Simulation summary

Crystal & Space group & Functional & Remark & Result & observed \\
\hline
Cs2KGdI6 & P2_1/c & PBE & - & largest atomic moment 6.91 μB; magnetisation 0.16 T; lead of parallel spins over the best other order 0.0 meV per magnetic atom & - \\
Ca2Si5N8 & Cc & HSE06 & - & volume 12.0 Å³ per atom & - \\
MnFe4B2P & I4/mcm & r²SCAN & - & largest atomic moment 2.69 μB; magnetisation 1.67 T; size of the spin polarisation at Fermi level 23 %; lead of parallel spins over the best other order 25 meV per magnetic atom & MnFe4B2P (alloy, tetragonal Cr5B3 type, I4/mcm): saturation moment per atom 0.9387 μB (5 K, SQUID magnetometry) \\
Li4TiS4 & P6_3mc & r2SCAN+D4 & - & density 2.05 g/cm³ & - \\
TmCrO4 & I41/amd & PBE & 4f moments left out & largest atomic moment 0.75 μB; magnetisation 0.15 T; size of the spin polarisation at Fermi level 100 %; lead of parallel spins over the best other order 13 meV per magnetic atom & - \\
Li4CoO5 & P63/mmc & r2SCAN+U & - & volume 7.8 Å³ per atom & - \\
TlPbI3 & R-3 & HSE06 & - & calculated least direct gap 3.07 eV & TlPbI3 (Cmcm): band gap 2.25 eV (single crystal) \\
RbNa2Zn3As3 & P6_322 & r²SCAN & - & net moment 0.00 μB per atom & - \\
CoB9N9 & R3m & r²SCAN & the magnetic order is undecided & largest atomic moment 2.10 μB; magnetisation 0.24 T; size of the spin polarisation at Fermi level 57 %; lead of parallel spins over the best other order 0.0 meV per magnetic atom & - \\
Ni3In & P6_3/mmc & PBE & - & density 9.19 g/cm³; energy above competing phases 30 meV/atom; cohesive energy 4.21 eV/atom; states at Fermi level 1.16 per eV per atom & - \\
Na5LiAs & P4/nmm & PBE & - & energy of formation -0.20 eV per atom & - \\
CuCrTe2 & R3m & r²SCAN & - & volume 23.9 Å³ per atom & - \\
InCl & Fm-3m & r2SCAN+rVV10 & - & volume 31.5 Å³ per atom & InCl (P213): volume 29.56 Å³/atom (diffraction) \\
Sr2Br3 & C2/m & HSEsol & - & calculated band gap 0.77 eV & - \\
cubic Na3SbSe4 & I-43m & r2SCAN+rVV10 & - & density 4.11 g/cm³; energy above competing phases -3 meV/atom; cohesive energy 3.00 eV/atom & - \\
LiNi2H3 & C2/c & a learned potential, Reuss's bound at 300 K, on a structure that the potential relaxed and DFT didn't & - & Reuss bulk modulus at 300 K by a learned potential 97.3 GPa & - \\
LaB3O6 & Cc & r²SCAN & - & bulk modulus 182 GPa & - \\
KCuNpS3 & Cmcm & r²SCAN & - & calculated band gap 0.93 eV & - \\
RbMn3O6 & C2/m & r²SCAN & - & density 4.72 g/cm³; energy above competing phases 9 meV/atom; cohesive energy 4.82 eV/atom & - \\
Mg2Cr4SeS7 & R3m & r²SCAN & - & energy of formation -1.22 eV per atom & - \\
YTa2Os3 & P4mm & r²SCAN & - & net moment 0.03 μB per atom & - \\
Th2RhAuBi2 & P-4m2 & r2SCAN+D4 & - & energy of formation -0.73 eV per atom & - \\
Gd6NiAl2 & Immm & r²SCAN & - & energy of formation -0.25 eV per atom & - \\
beta-TeO3 & - & r2SCAN+rVV10 & - & calculated least direct gap 2.06 eV & - \\